Computed values

| formula | space group | system | functional | result | measured |
|---|---|---|---|---|---|
| Li2Mg3Si2 | R3m | - | hybrid DFT (HSE06) | calculated smallest direct band-gap energy Eg,dir 1.16 eV | - |
| takedaite (calcium orthoborate) | - | - | DFT (r2SCAN) | lattice thermal conductivity κa at 300 K from r2SCAN BTE calculations 2.12 W/m·K; lattice thermal conductivity along the b axis at 300 K (BTE, r2SCAN) 2.12 W/m·K; κL,c(300 K) from DFT (r2SCAN) + phonon BTE 1.98 W/m·K; thermal-conductivity-weighted median phonon mean free path at 300 K from r2SCAN BTE calculations 1.7 nm; isotopically pure average lattice thermal conductivity at 300 K (r2SCAN, BTE) 2.22 W/m·K; fractional four-phonon contribution to the inverse lifetime of heat-carrying phonons at 300 K from Boltzmann transport theory at the r2SCAN level 21.4 % | - |
| orthorhombic ordered Cd₀.₇₅Zn₀.₂₅O | Pmn2₁ | - | G₀W₀@r2SCAN (with r2SCAN's spin-orbit coupling added) | smallest direct bandgap in single-shot GW (G₀W₀) with spin–orbit effects 0.99 eV; calculated ΔEg (direct minus fundamental, SOC-corrected G0W0) 0.00 eV | - |
| trigonal Ba1 Bi2 Mn2 | P-3m1 | - | DFT (r2SCAN) | D_calc 6.85 g/cm3; formation energy ΔEcp relative to the most competing phases 49 meV atom⁻¹; atomization energy per atom 3.11 eV atom⁻¹ | - |
| rhombohedral Ga3 Te1 | R-3m | wavelength: 633, thickness: 10 | DFT (PBEsol) | lowest plasma energy Ep over electric-field directions 7.22 eV; ratio of the second-largest to the largest principal plasma energy 0.90; 633 nm reflectivity 79 %; −ε1/ε2 at 633 nm 1.09; L* value 91; a* 1 | - |
| trigonal Pd3 Te4 | P-3m1 | - | r2SCAN+rVV10 | magnetic moment 0.00 μ_B/atom | - |
| calcium ferrite-type CaAl₂O₄ | Pnma | - | DFT (r2SCAN) | D_calc 3.99 g/cm3; formation energy ΔEcp relative to the most competing phases 32 meV atom⁻¹; atomization energy per atom 6.24 eV atom⁻¹ | CaAl2O4 (P21/c): density = 2.972 g/cm³ (298 K) |
| YbZn2P2 | P-3m1 | - | DFT (r2SCAN) | thermal-conductivity-weighted median phonon mean free path at 300 K from r2SCAN BTE calculations 45.6 nm; fractional four-phonon contribution to the inverse lifetime of heat-carrying phonons at 300 K from Boltzmann transport theory at the r2SCAN level 10.0 % | - |
| tetragonal Bi2 Co1 La4 | I4/mmm | - | isotropic Eliashberg theory in r2SCAN | superconducting transition temperature from isotropic Eliashberg theory 2.0 K | - |
| monoclinic Ga1 Rh6 Zn5 | C2/m | spin-orbit: if heavy | DFT (r2SCAN) | r2SCAN square-wire resistivity ρ (w = 8 nm, T = 300 K, any SOC correction included) 15.4 μΩ-cm | - |
| orthorhombic Ba2 Na1 O1 | Cmme | - | DFT (r2SCAN) | lowest plasma energy Ep over electric-field directions 2.09 eV; ratio of the second-largest to the largest principal plasma energy 0.90; solar absorptivity of a planar surface 47 %; light transmittance τv of a layer of thickness 10 nm under daylight illumination 80 %; −ε1/ε2 at 633 nm 1.24; 633 nm reflectivity 59 % | - |
| hexagonal B1 Ca1 O18 Sc9 Zr1 | P6₃/m | - | DFT (r2SCAN) | shear elastic modulus 78 GPa; Young's modulus E 203 GPa | - |
| monoclinic Ca1 Mg5 O6 | C2/m | - | DFT (r2SCAN) | lattice thermal conductivity κa at 300 K from r2SCAN BTE calculations 14.83 W/m·K; lattice thermal conductivity along the b axis at 300 K (BTE, r2SCAN) 13.47 W/m·K; κL,c(300 K) from DFT (r2SCAN) + phonon BTE 15.66 W/m·K; thermal-conductivity-weighted median phonon mean free path at 300 K from r2SCAN BTE calculations 41.2 nm; isotopically pure average lattice thermal conductivity at 300 K (r2SCAN, BTE) 15.00 W/m·K; fractional four-phonon contribution to the inverse lifetime of heat-carrying phonons at 300 K from Boltzmann transport theory at the r2SCAN level 8.4 % | - |
| lithium niobite (LiNbO₂) | - | - | r2SCANh, of the electrons alone, at long wavelengths | birefringence magnitude 1.332; refractive index 2.842 | - |
| Pd7InAs2 | I4/mmm | (118) surface | r2SCAN+rVV10 | surface energy γ 1.40 J/m2 | - |
| rhombohedral potassium metaborate | R-3c | - | r2SCAN+rVV10 | volume 13.7 Å3/atom | volume = 14.37 Å³/atom (diffraction) |